First-principles data

Crystal, Space group, Case, Functional, Remark, Result, observed
PtSi, "Fm-3m, no. 225", -, DFT (PBE), -, density of electronic states g(E) within roughly 0.2 eV on either side of the Fermi level 0.435 states/eV per atom; G_Hill 26.23 GPa; polycrystalline Young's modulus (Hill) 74.69 GPa; ΔE relative to Pnma 343.0 meV per atom, -
SiGe, "P-6m2, no. 187", "under uniaxial strain of +1.6% in the [11-20] direction, other dimensions fixed", PET-OMat-S (machine-learned potential), without LO-TO splitting, ω_max(Γ) 466 cm^-1, "Si0.5Ge0.5 (diamond-type random alloy, Fd-3m): highest zone-centre phonon 490 cm⁻¹ (film, 300 K, Raman scattering)"
NiAgIn3, P3m1, -, DFT-LDA, -, density of electronic states g(E) within roughly 0.2 eV on either side of the Fermi level 0.289 states/eV per atom, -
BaVO₂S, "Pmm2, no. 25", uniaxially strained by +2.25% along [010], DFT (PBEsol), -, density of electronic states g(E) within roughly 0.2 eV on either side of the Fermi level 0.453 states/eV per atom; spin polarisation in the vicinity of the Fermi level 78.82 %; maximum local spin moment 0.721 Bohr magnetons, -
BiAgSeTe, "R3m, no. 160", -, PET-OMat-S+D3(BJ) (machine-learned potential), -, G_Hill 21.12 GPa; polycrystalline Young's modulus (Hill) 56.48 GPa; stiffness matrix element C11 91.65 GPa; stiffness matrix element C12 43.44 GPa; stiffness matrix element C13 45.91 GPa; stiffness matrix element C33 69.64 GPa, -
MgGeN₂, "R3m, no. 160", "biaxial ε∥ = -2%, (0001) plane", PET-OMAD-S (machine-learned potential), without LO-TO splitting, ω_max(Γ) 841 cm^-1, -
B2 PtAl, Pm-3m, -, MEAM (force field), -, ΔE relative to P213 -202.1 meV per atom, -
Sn₂HfTiO₆, "P4/mmm, no. 123", -, r2SCAN meta-GGA, doubtful: it includes the strain energy of another functional's geometry, ΔEf -2.50 eV atom⁻¹, -
SnGeSi4N8, Pm, "+3% uniaxial strain along [001], other dimensions held", HSE06@PBE, -, theoretical energy gap 3.93 eV, -
thiogallate-type CdAl₂S₄, -, -, DFT (PBE), -, electron effective mass 0.26 m₀, -
SiO₂, "Fddd, no. 70", "under uniaxial strain of +3.6% in the [001] direction, other dimensions fixed", SevenNet-l3i5 (machine-learned potential), -, strain energy 9.711 meV per atom; uniaxial stress (tension positive) 6.200 GPa, -
Cs₂K₃CuO₂Te, "P-4m2, no. 115", -, r2SCAN meta-GGA, -, V/N 32.9 Å3/atom, -